Simulation summary

PtLa8As3Te4 (R-3m, no. 166), neutral missing Te atom (site 2 of 2), 32-atom cell by TM -> D(E) averaged from about 0.4 eV below to about 0.4 eV above EF 0.700 states/eV per atom
Li2GeF6 (lithium hexafluorogermanate) (P42/mnm, no. 136), (001) facet, 8.8 Å film by r2SCAN meta-GGA -> electron affinity 1.48 eV
LaH2Cl (R-3m, no. 166), nanosheet, 3 layers by HSE06+D3 -> calculated Eg (direct) 3.543 eV
Rh2In3 (P-3m1) by DFT-LDA -> D(E) averaged from about 0.2 eV below to about 0.2 eV above EF 0.652 states/eV per atom
Sn2Sc6O (P-3m1, no. 164), (0001) facet, 10.2 Å film by DFT (PBEsol) -> E_vac − EF 3.83 eV
PtSSe (C2/m), Te substituting for Se (site 1 of 2), 1 in 8 by HSE06+D3(BJ) (remark: doubtful: it relaxed to a cell whose proportions differ from the given one's by over 8%) -> calculated HOMO-LUMO energy gap ΔEHL 0.000 eV
Pb2SrO2Cl2 (C2/m, no. 12), nanosheet, 2 layers by r²SCAN+rVV10 -> average distance from each atom to its closest neighbor 2.452 angstrom, thickness excluding van der Waals radii 10.34 angstrom, mean interlayer spacing ⟨d⟩ 6.417 angstrom
Ca2AuGa (Fm-3m), (110) surface, 5.1 Å film by HSE06 hybrid DFT (remark: doubtful) -> D(E) averaged from about 0.2 eV below to about 0.2 eV above EF 0.499 states/eV per atom
GaZnAg (I4mm, no. 107), Al-for-Zn substitution, 1 in 9 by SOGGA11 -> D(E) averaged from about 0.4 eV below to about 0.4 eV above EF 0.247 states/eV per atom
vacancy-ordered double perovskite rubidium hexachlorozirconate by DFT (PBEsol) -> mean atomic volume 28.6 Å³ per atom; vs experiment: volume 29.29 Å³/atom (diffraction)
GaBAs2 (P3m1, no. 156) by HLE16 -> calculated largest energy gap near the Fermi level 0.319 eV, calculated HOMO-LUMO energy gap ΔEHL 0.319 eV
Ca3Mg2Ag (C2/m), neutral Mg vacancy (next to 2 Ag, 8 Ca and 4 Mg), 36-atom cell by DFT-LDA -> D(E) averaged from about 0.4 eV below to about 0.4 eV above EF 0.789 states/eV per atom
BN (F-43m), Pd substituting for B, 1 in 27 by LDA+U (remark: doubtful: the moment doesn't fit the electron count, so bands are partly filled on this k-mesh) -> total magnetic moment per cell 0.723 μ_B, maximum local spin moment 0.297 μ_B
Mg2SiGeP2As2 (C2, no. 5) by DFT (PBEsol) (remark: doubtful: two programs disagree under PBEsol) -> electron band mass 0.61 mₑ
FeNi3B2 (Fmm2) by DFT (PBEsol) -> mean atomic volume 8.6 Å³ per atom
Au4ScCa (P4/mmm, no. 123), (101) facet, 13.3 Å film by WC -> E_vac − EF 4.06 eV